DFT results

crystal, space group, functional, formation energy from the elements [eV/atom], experimental value
AuPb3, I-42m, r²SCAN, -0.07, "formation enthalpy = -6.399 kJ/mol (298 K, drop solution calorimetry in liquid lead)"
B₄EuFe₂Os₂, P-4, GGA-PBE, -0.36, -
Cs₂Pt₃S₄, Fmmm, HSEsol, -0.93, -
As₃CsGa₄Se₂, P-4m2, r2SCAN+rVV10, -0.70, -
Fe₄HfMg, F-43m, r²SCAN, -0.04, -
Ga₄P₅Tl, I-4, r2SCAN+rVV10, -0.37, -
BaCuFTe, P4/nmm, r2SCANh, -2.21, -
AgSTl, P4/nmm, r²SCAN, -0.28, "AgSTl (Pnma): formation enthalpy = -72.91 kJ/mol (298 K, EMF)"
Cl₂H₂O₄S, Cm, r2SCAN+rVV10, -0.86, -
B₂MnMo₂, P4/mbm, GGA-PBE, -0.47, -
B₂Ir₃Lu, P6/mmm, GGA-PBE, -0.65, -
BaPdS₆, P4₂/m, r2SCAN+rVV10, -0.74, -
Pd₂RhSi₃Ti₃, Amm2, r²SCAN, -0.88, -
ErLiS₂, P6₃/mmc, rev-vdW-DF2, -1.91, -
BBi₂CsS₅, P2₁/m, r2SCAN+rVV10, -0.64, -
BaBiK, F-43m, GGA-PBE, -0.70, -
Lu₂O₆W, Aea2, HSE, -3.02, -
vanadium(III) oxyfluoride, P4₂/m, GGA-PBE, -2.54, -
BaNi₃O₆, P-31m, r²SCAN, -1.50, -
LaMnPO, P4/nmm, r2SCAN+rVV10, -2.26, -
Co₂FeIr₅, Immm, r²SCAN, 0.00, -
B₁₄La₃Ni₂, I4/mmm, r²SCAN, -0.52, -
Li3V2B6, P-6m2, r²SCAN, -0.52, -
CrF₈Os, C2/m, r2SCAN+U, -2.25, -